Zr2IrNi3Si4 (P-4m2), +0.5% biaxial strain in the (001) plane
functional: PBEsol
calculated energy band gap: 0.0 eV

tantalum phosphide (P63mc)
functional: LDA
calculated energy band gap: 0.0 eV
observed: TaP (I41md): band gap 0 eV (metallic, no gap)

In5GaTe8 (I-4)
functional: HSE06
calculated energy band gap: 0.0 eV

HfNb2N (P4/nmm)
functional: HSE12s+SOC
calculated energy band gap: 0.0 eV

FeSb2O6 (P42/mnm)
functional: HSE06
calculated energy band gap: 0.0 eV

cesium hexafluorogermanate (Fm-3m)
functional: HSE06
calculated energy band gap: 8.8 eV

BaNi2Ge (P63/mmc)
functional: PBEsol+SOC
calculated energy band gap: 0.0 eV

NbCo2 (P63/mmc), (0001) plane strained biaxially by +1.6%, remaining dimensions unchanged
functional: HISS
calculated energy band gap: 0.0 eV
observed: unstrained NbCo2 (MgCu2 type, Fd-3m): band gap 0 eV (a metal, no gap)

Al4SSe5 (C2/m)
functional: HSE06
calculated energy band gap: 1.0 eV

Ag2PdAu9 (C2/m)
functional: HSE06
calculated energy band gap: 0.0 eV

nickel orthosilicate spinel, biaxial ε∥ = +2%, (001) plane
functional: HSE06
calculated energy band gap: 4.5 eV

Cd6S2Se3Te (Cm), biaxial ε∥ = +0.8%, (001) plane
functional: HSE06
calculated energy band gap: 1.3 eV